Simulation summary

CoNa4O4 (P-42_1c) by r2SCANh → volume per atom 12.7 Å^3/atom
Cr5Si3 (I4/mcm) by PBE → volume per atom 11.8 Å^3/atom; vs measured: volume 12.18 Å³/atom (diffraction)
Rb2LiTaO4 (Cmc21) by r2SCAN+rVV10 → volume per atom 18.1 Å^3/atom
Sr2YS3 (Immm) by r2SCAN+rVV10 → volume per atom 24.6 Å^3/atom
BaKNbO6Ti (R3m) by r2SCAN → volume per atom 13.0 Å^3/atom
(C6H8N2)(I2) (C2/m) by r2SCAN+D4 → volume per atom 14.0 Å^3/atom
LuNa3Sb2 (P-3m1) by r2SCAN → volume per atom 25.7 Å^3/atom
BrIn (Cmcm) by r2SCAN+rVV10 → volume per atom 31.1 Å^3/atom; vs measured: volume 32.67 Å³/atom (diffraction)
As2O3 (R3m) by rev-vdW-DF2 → volume per atom 18.1 Å^3/atom; vs measured: As2O3 (P21/c): volume 15.30 Å³/atom (diffraction)
CdZnPN3 (Cc) by HSEsol → volume per atom 11.2 Å^3/atom
NiSiZr (P-62m) by r2SCAN → volume per atom 14.9 Å^3/atom
Fe3MnP2Zr (Pmn2_1) by r2SCAN → volume per atom 12.8 Å^3/atom
Ac4Cu3IrO12 (C2/m) by r2SCAN → volume per atom 12.6 Å^3/atom
OV (Amm2) by r2SCAN+U → volume per atom 10.0 Å^3/atom; vs measured: OV (Fm-3m): volume 8.57 Å³/atom (diffraction)
CsFeSe2 (I-42d) by r2SCAN+rVV10 → volume per atom 31.5 Å^3/atom
R-MnO2 by r2SCAN+U → volume per atom 10.0 Å^3/atom; vs measured: volume 9.87 Å³/atom (diffraction)